Mo$_{2}$Ti (Fmmm)
functional: DFT (PBE)
volume: 15.9 Å³ per atom

ordered Cd$_{0.75}$Hg$_{0.25}$S$_{0.25}$Se$_{0.75}$ (R3m)
functional: DFT (PBEsol)
volume: 27.4 Å³ per atom

MgZnF4 (I41md)
functional: r2SCAN meta-GGA
volume: 11.2 Å³ per atom

ordered LiTa$_{0.5}$Nb$_{0.5}$S$_{3}$ (R3)
functional: AM05
volume: 19.3 Å³ per atom

AlAs$_{6}$B$_{5}$ (Pm)
functional: DFT (PBEsol)
volume: 15.1 Å³ per atom

Ge$_{2}$PbSn (Pmn2$_{1}$)
functional: DFT (PBEsol)
volume: 29.9 Å³ per atom

akimotoite (MgO$_{3}$Si)
functional: r2SCAN meta-GGA
volume: 8.7 Å³ per atom
measured: volume 8.75 Å³/atom (diffraction)

rhombohedral Bi (R-3m)
functional: PET-MAD-S 1.6 (machine-learned potential)
volume: 36.8 Å³ per atom
measured: volume 35.38 Å³/atom (diffraction)